{"formula": "KCl2", "sg": "I4/mmm, No. 139", "xc": "WC", "remark": "without LO-TO splitting", "highest phonon wavenumber at q = 0 (without LO–TO splitting) [cm⁻¹]": 375}
{"formula": "Be3MgSeTe3", "sg": "R3m", "xc": "RS-DDH", "calculated energy band gap [eV]": 2.43}
{"formula": "TiWSSe3", "sg": "P3m1", "xc": "rVV10", "incompressibility [GPa]": 44}
{"formula": "Cd6Te5Se", "sg": "Cm, No. 8", "xc": "HSE06", "calculated energy band gap [eV]": 1.34}
{"formula": "InBiTe2", "sg": "R-3m", "xc": "GAM", "formation energy per atom [eV atom⁻¹]": -0.17}
{"formula": "spinel V2MgO4", "sg": "Fd-3m, No. 227", "case": "+3% biaxial strain in the (001) plane, other dimensions held", "xc": "r2SCAN-L", "remark": "not the ground state", "magnetic moment per atom [μB/atom]": 0.57}
{"formula": "PbZrBa2O6", "sg": "I4/m, No. 87", "xc": "LDA", "remark": "doubtful", "directionally averaged hole effective mass (harmonic mean) [m_e]": 2.675}
{"formula": "ScYK2Te4", "sg": "P2/m, No. 10", "xc": "HSE06", "average distance from K to its 6 nearest neighbors [Å]": 3.514}
{"formula": "ordered Mg0.25Zn0.75Se0.25Te0.75", "sg": "R3m, No. 160", "xc": "PET-MAD-S 1.6 (machine-learned potential)", "lowest optical phonon frequency at Γ (imaginary shown as negative) [cm⁻¹]": 32.56}
{"formula": "Ga5N3PAs", "sg": "Imm2, No. 44", "xc": "vdW-DF-cx", "N(E) within ~0.2 eV of E_F [states/eV per atom]": 0.071}
{"formula": "FrRb2TaO4", "sg": "I-42m", "case": "-1% biaxial strain in the (001) plane", "xc": "GGA-PBEsol", "lowest optical phonon frequency at Γ (imaginary shown as negative) [cm⁻¹]": -42.81, "orientationally averaged electronic relative permittivity ε_r,∞": 2.924, "directionally averaged long-wavelength refractive index": 1.710, "Δn (n_e − n_o)": -0.012}
{"formula": "AgYOS", "sg": "R-3m, No. 166", "xc": "HSE06", "calculated lowest direct band-gap energy E_dir [eV]": 2.083}
{"formula": "AgLiBa2P2", "sg": "C2/m, No. 12", "xc": "GGA-PBEsol", "formation energy per atom [eV atom⁻¹]": -0.87}
{"formula": "Na2KP", "sg": "Pmmn, No. 59", "xc": "HSE06", "lowest optical phonon frequency at Γ (imaginary shown as negative) [cm⁻¹]": 51.46}
{"formula": "PbV2O6 (lead metavanadate)", "sg": "C222, No. 21", "xc": "MS2", "remark": "doubtful: it includes the strain energy of another functional's geometry", "formation energy per atom [eV atom⁻¹]": -2.14, "lab value": "PbV2O6 (Pnma): formation enthalpy = -1842 kJ/mol, or -2.121 eV/atom (room-temperature solution calorimetry)"}
{"formula": "AgZrHfMg", "sg": "P4mm, No. 99", "xc": "mBEEF", "N(E) within ~0.2 eV of E_F [states/eV per atom]": 0.396, "mean carrier speed at the Fermi energy [10⁵ m/s]": 4.952}